DFT (r2SCAN) predicts that Mn2PtN [I-4m2] has a largest atomic moment of 3.08 μB, a magnetisation of 0.00 T, a size of the spin polarisation at Fermi level of 0.00 % and a lead of parallel spins over the best other order of -154.6 meV per magnetic atom.
r²SCAN+rVV10 predicts that zinc-blende CdO has a theoretical band gap of 0.0 eV. In the lab, CdO (Fm-3m) shows a band gap of 0.8 eV.
DFT (r2SCAN) predicts that GaMo3O6 [P1] has a largest atomic moment of 0.55 μB and a magnetisation of 0.00 T.
r²SCAN+rVV10 gives the (101) surface of AlSi5B23 [P1] (remark: may be polar) a surface energy of 2.4 J/m2.
r²SCAN+rVV10 gives La2AlSe5 [P21/m] a formation energy of -1.8 eV/atom.
DFT (r2SCAN) gives Ti2TaC [P21/m] a volume of 14 Å³/atom.
DFT (r2SCAN) gives SrSiB2O6 [P212121] a volume of 11 Å³/atom.
DFT (r2SCAN) gives Nb4Ge3 [I4/mcm] a formation energy of -0.3 eV/atom.
DFT (r2SCAN) gives the Ti3GaB8(20-21) surface [P6/mmm] a surface energy of 2.3 J/m2.
DFT (r2SCAN) gives Sr6Y2Al4O15 [C2] a density of 4.50 g/cm³, an energy above competing phases of -10 meV/atom and a cohesive energy of 6.16 eV/atom.
r²SCAN+rVV10 predicts that Y2TaS5 [P-3] has a density of 4.61 g/cm³, an energy above competing phases of 59 meV/atom, a cohesive energy of 5.96 eV/atom and a states at Fermi level of 0.22 per eV per atom.
DFT (r2SCAN) gives Sr3LaScN4 [P21/c] a volume of 20 Å³/atom.
r²SCAN+U gives MnScTiO5 [Cc] a formation energy of -3.1 eV/atom.
r²SCAN+rVV10 gives Cu(OH)Br [P21/c] a formation energy of -0.8 eV/atom.
DFT (r2SCAN) predicts that CaBe4CN2 [R-3m] has a net magnetic moment of 0.0 μB/atom.
diffusion Monte Carlo on cohesion (with LDA's fixed nodes) gives BaCdPF [P4/nmm] a cohesive energy by diffusion Monte Carlo of 3.75 eV per atom.
the learned potential PET-OMATPES, at its own relaxed structure and not DFT's predicts that BaNiTiO4 [P63] has a volume in a learned potential, at its own relaxed structure of 16.40 Å³ per atom, a formation energy in a learned potential, at its own relaxed structures of -2.575 eV per atom and an energy above rivals in a learned potential, at its own relaxed structures of 173 meV per atom.
r²SCAN+rVV10 predicts that WCu3As4 [Cm] has a density of 8.59 g/cm³, an energy above competing phases of 52 meV/atom, a cohesive energy of 4.11 eV/atom and a states at Fermi level of 0.31 per eV per atom.
DFT (r2SCAN) predicts that Mn3Ru [P4/mmm] has a bulk modulus of 134 GPa.
hybrid DFT (HSE06) predicts that La2Tc3O9 [Imma] has a formation energy of -2.3 eV/atom.
DFT (r2SCAN) predicts that K4ScTi3Te8 [R-3m] has a theoretical band gap of 0.3 eV.
r²SCAN+U+rVV10 gives V2OCl4 [C2/m] a largest atomic moment of 1.43 μB, a magnetisation of 0.00 T and a lead of parallel spins over the best other order of -3 meV per magnetic atom.
DFT (r2SCAN) gives the pseudobrookite Fe2TiO5(100) surface a surface energy of 1.0 J/m2.
r²SCAN+DMFT at 600 K with a fixed double counting, paramagnetic gives NiPd2Zn [P4/mmm] (double counting: fixed, bands: r2scan, kelvin: 600) a paramagnet's gap by DMFT of 0.0 eV, a paramagnet's largest lasting local moment along one axis by DMFT of 0.62 μB and a largest instantaneous local moment along one axis by DMFT of 1.01 μB.
hybrid DFT (HSE06) predicts that WAlCN [P63mc] has a theoretical band gap of 0.9 eV.
DFT (r2SCAN) predicts that the BaB2C4(001) surface [C2] has a surface energy of 0.9 J/m2.
DFT (r2SCAN) predicts that NaCaMgAlSi4O12 [C2] has a theoretical band gap of 6.1 eV.
DFT (r2SCAN) predicts that CaLa3Mg5 [P63/mmc] has a formation energy of 0.0 eV/atom.
r²SCAN+U predicts that the (110) surface of FeO3 [I222] has a surface energy of 0.4 J/m2.
r²SCAN+rVV10 gives La3GaP4 [R-3m] a net magnetic moment of 0.0 μB/atom.
DD-r²SCANH with spin-orbit coupling gives Ca2Bi2O2Se3 [C2/m] an excess of the least direct gap over the band gap by DD-r2SCANH of 0.08 eV.
r²SCAN+U predicts that Ca4TiO5 [Cmcm] has a density of 3.68 g/cm³ and an energy above competing phases of 143 meV/atom.